Calculated properties

TlSe-type InGaTe2 (space group I4/mcm) by hybrid DFT (HSE06) -> formation energy -0.4 eV atom⁻¹
CuCrS2 (space group R3m) by DFT (r2SCAN) -> DOS effective mass of electrons mde 8.80 m_0, m*e along the lightest axis 1.65 m_0, largest principal value of the conduction-band effective mass tensor 44.42 m_0, energy of the next band above the CBM at the same k-point, relative to the CBM 0.69 eV, density of states effective mass of holes mdh 1.78 m_0, minimum eigenvalue of the hole effective-mass tensor 0.91 m_0
YAgO2 (space group R-3m) by r2SCAN, averaged at 300 K -> ⟨mh*⟩ 1.59 m_0
RbBO2 (space group Fd-3m) by DFT (PBEsol) -> net magnetic moment μ 0.0 μB per atom
Ho2TlGe2 (space group P4/mbm) by a learned potential, quasi-harmonic to first order, on a structure that the potential relaxed and DFT didn't -> αL (directional avg., 300 K, ML potential) 14.8 ppm/°C, thermodynamic Grüneisen parameter at 300 K computed with a machine-learned interatomic potential 1.81, constant-volume temperature derivative of pressure at 300 K from a machine-learned force field 3.22 MPa/K, axial thermal expansivity along a at T = 300 K using a machine-learned force field 20.7 ppm/°C, linear thermal expansion coefficient along the b axis at 300 K from a machine-learned potential 20.7 ppm/°C, αc (300 K, MLIP) 2.9 ppm/°C
MgBe2N2 (space group P-3m1) by hybrid DFT (HSE06) -> calculated E_gap 5.4 eV
HfSnS3 (space group Pnma) by r2SCAN+rVV10 -> atomic volume 24 Å³ per atom; vs measured: volume 23.42 Å³/atom (diffraction)
Mg2NiH4 (space group I41/a) by DFT (r2SCAN) -> atomic volume 11 Å³ per atom; vs measured: Mg2NiH4 (C2/m): volume 9.81 Å³/atom (diffraction)
Sr2TaReO6 (space group Fm-3m) by DFT (PBEsol) -> net magnetic moment μ 0.1 μB per atom
TlLaSnTe3 (space group Imm2) by r2SCAN+rVV10 -> lowest optical phonon frequency at Γ -44 cm-1, phonon ω_max 154 cm-1
ScBr2O4(ClO2) (space group C2) by DFT-LDA -> calculated direct gap Eg^dir 1.36 eV
Na3PaTe4 (space group Cmmm) by r2SCAN, of the electrons alone, at long wavelengths -> birefringence magnitude 0.488, refractive index n 2.625